Simulation summary

[r2SCAN] orthorhombic BPd in Cmcm: average volume per atom = 10.4 Å^3/atom
[r2SCAN] cubic MoTa in Fd-3m: theoretical density = 13.81 g/cm³, mean NN distance = 2.786 Å, a-axis length = 6.434 Å, mean bond length between the Ta site and its 8 nearest neighbours = 2.786 Å
[PET-OMat-S (machine-learned potential)] cubic ErPPt in F-43m (remark: without LO-TO splitting): highest Γ-point phonon frequency = 180 cm⁻¹
[HSE06] ZnTe in P6422: average volume per atom = 26.1 Å^3/atom; vs experimental value: ZnTe (F-43m): volume 28.22 Å³/atom (diffraction)
[LDA] Co2TaSi2 in I4/mmm: average volume per atom = 12.1 Å^3/atom
[r²SCAN+SOC] orthorhombic GeMo2Si3 in Amm2: ΔEf = -0.35 eV per atom
[r²SCAN+rVV10] rhombohedral AlGaMgO4 in R3m: average volume per atom = 10.0 Å^3/atom
[HISS] ScPt2Cd in Fmmm: average volume per atom = 16.9 Å^3/atom
[r2SCAN] Mg2Mn2Ti in I4/mmm (remark: doubtful): theoretical density = 3.834 g/cm³, mean NN distance = 2.778 Å, a-axis length = 3.234 Å, c = 17.10 Å, mean bond length between the Mn site and its 12 nearest neighbours = 2.911 Å
[r²SCAN+D3(BJ)-ATM+SOC] triclinic HgSc2SeTe3 in P1: average volume per atom = 34.3 Å^3/atom
[PET-OMAD-S (machine-learned potential)] tetragonal C2GeLa2Si3W4 in I4mm: ΔEf = -0.39 eV per atom
[PBEsol] tetragonal Mn2Pb2Y in I4/mmm (remark: not the ground state): minimum optical phonon frequency ω_min at the Γ point (imaginary modes negative) = 46.87 cm⁻¹
[r2SCAN] trigonal As2GaIn2Sb in P3m1, uniaxial [0001] strain of -1.6%: a-axis length = 4.340 Å, c = 10.48 Å, theoretical density = 5.543 g/cm³, mean NN distance = 2.580 Å, minimum first-shell coordination distance d_min of Ga = 2.442 Å, d_max from Ga to its first coordination shell = 2.594 Å
[HSE06] Li2ScBiTe4 in P2/m, on the lattice of Li2YBiTe4 (remark: without LO-TO splitting): highest Γ-point phonon frequency = 227 cm⁻¹
[PBEsol] monoclinic Ge2Si2TiZr in C2: ΔEf = -0.58 eV per atom
[r²SCAN+SOC] rhombohedral Ca3Ga2Mg6Sr in R3m: density of states N(E) averaged over approximately EF ± 0.4 eV = 0.580 states/eV per atom
[vdW-DF2] orthorhombic N4WY2 in Fddd: ΔEf = -1.65 eV per atom
[r²SCAN+D4] monoclinic Al3Ca2InO8 in Pm (remark: doubtful: it includes the strain energy of another functional's geometry): ΔE_mix vs. P21/m CaAl2O4 and P21/m CaIn2O4 = 51.65 meV per atom
[r2SCAN] rhombohedral HgMgO2 in R-3m, uniaxial [1-100] strain of +1%: ΔE vs. the undeformed cell = 0.450 meV per atom, uniaxial stress σ (positive in tension) = 1.324 GPa
[optB88-vdW] hexagonal S2SnZn in P63mc: average volume per atom = 24.4 Å^3/atom
[r2SCAN] monoclinic As3Ca in C2/m: density of states N(E) averaged over approximately EF ± 0.2 eV = 0.059 states/eV per atom
[EAM (force field)] tetragonal Ag3Au in I4/mmm, -1% biaxial strain parallel to (001): minimum optical phonon frequency ω_min at the Γ point (imaginary modes negative) = 99.53 cm⁻¹
[HSE06] Sr2YAgF8 in I4/mmm: ΔEf = -3.68 eV per atom
[PBEsol] monoclinic Nb3Ta2W in Cm: ΔEf = -0.02 eV per atom